DFT results

Crystal, Space group, System, Functional, Result, observed
ordered Sc0.75Ga0.25N, "Cmmm, No. 65", -1% (010) biaxial strain, PET-OMAD-S (machine-learned potential), minimum optical phonon frequency ω_min at the Γ point (imaginary modes negative) 81.17 cm-1, -
CaBi2HfO6 (calcium bismuth hafnium oxide), "R3, No. 146", "-3.6% biaxial strain in (0001), no Poisson relaxation", MN15, calculated VBM–CBM gap 5.86 eV, -
karelianite (V2O3), -, -, PBEsol+DMFT, largest lasting magnetic moment of any d shell in the paramagnetic regime 1.088 μB; maximum equal-time d-shell moment 1.884 μB; effective mass enhancement 3.064, -
Sb2Se3, "P2_1/m, No. 11", -, HISS, mean atomic volume 29.3 A^3/atom, Sb2Se3 (Pnma): volume 27.09 Å³/atom (diffraction)